Al4NPAs2 [Cm] (+1.5% biaxial strain in the (001) plane) was studied in GFN1-xTB (tight binding), where its average volume per atom equals 19.3 Å³/atom.
Within DFT (PBEsol), WNbC [P3m1] (-1% uniaxial strain along [11-20]) is found to have an avg. transverse strain ε_T of 0.244 %.
CuAgInSn [P3m1] (+3% biaxial strain in the (10-10) plane) was studied in DFT (PBEsol), where its c-axis length equals 5.412 angstrom, its crystal density equals 7.879 g/cm3, its mean nearest-neighbor separation equals 2.616 angstrom, its minimum first-shell distance around Cu equals 2.575 angstrom, its first-shell Cu bond distance (max.) equals 2.756 angstrom and its lattice strain Δd/d_0 of the (10-10) planes equals -3.019 %.
A sheet of Hf2SSe3 was studied in DFT (PBE), where its lattice constant a equals 3.746 angstrom, its b lattice parameter equals 12.95 angstrom, its mean nearest-neighbor separation equals 2.630 angstrom, its z_max − z_min of the atomic positions equals 3.261 angstrom, its minimum first-shell distance around S equals 2.553 angstrom and its first-shell S bond distance (max.) equals 2.556 angstrom.
Zn3Be2S4Se [R3m] (+0.8% uniaxial strain along [11-20]) was studied in DFT (PBEsol), where its calculated bandgap equals 2.67 eV.
Within DFT (PBE), ordered CdSe0.5Te0.5 [R3m] (on the lattice of Hg2SeTe) is found to have a mean nearest-neighbor separation of 2.750 angstrom and an average Cd-site bond length (4 nearest neighbors) of 2.799 angstrom.
hexagonal-diamond Ge (+2.4% shear strain between [11-20] and [0001]) was studied in AM05 (remark: without LO-TO splitting), where its highest optical phonon frequency at Γ equals 299 1/cm. Experiment gives unstrained Ge (4-layer polytype, P63/mmc) a highest zone-centre phonon of 299 cm⁻¹ (powder, Raman).
19H-SiC [P3m1] (+2.25% biaxial strain in the (11-20) plane) was studied in DFT (PBEsol), where its directionally averaged hole effective mass (harmonic mean) equals 0.688 m0, its elastic strain energy equals 17.31 meV atom⁻¹ and its average in-plane stress (tensile positive) equals 11.61 GPa. Measurements on unstrained SiC (6H, P63mc) find a hole mass of 1 m_e.
Within DFT (r2SCAN), ordered YSc0.5In0.5N2 [P2/m] is found to have a directionally averaged hole effective mass (harmonic mean) of 0.455 m0.
Na2SO [P-6m2] (at 5 GPa) was studied in DFT (PBE), where its lattice constant a equals 4.037 angstrom, its c-axis length equals 8.952 angstrom, its crystal density equals 2.472 g/cm3, its mean nearest-neighbor separation equals 2.211 angstrom and its average S-site bond length (7 nearest neighbors) equals 2.590 angstrom.
Within Vashishta (force field), SiO2 [P6_422] (+1.2% uniaxial strain along [1-100]) is found to have an elastic strain energy of 0.425 meV atom⁻¹ and a σ_uniaxial (tensile > 0) of 0.805 GPa.
Within DFT (PBEsol), Al3PAs2 [P3m1] (-0.5% biaxial strain in the (0001) plane) (remark: without LO-TO splitting) is found to have a highest optical phonon frequency at Γ of 428 1/cm.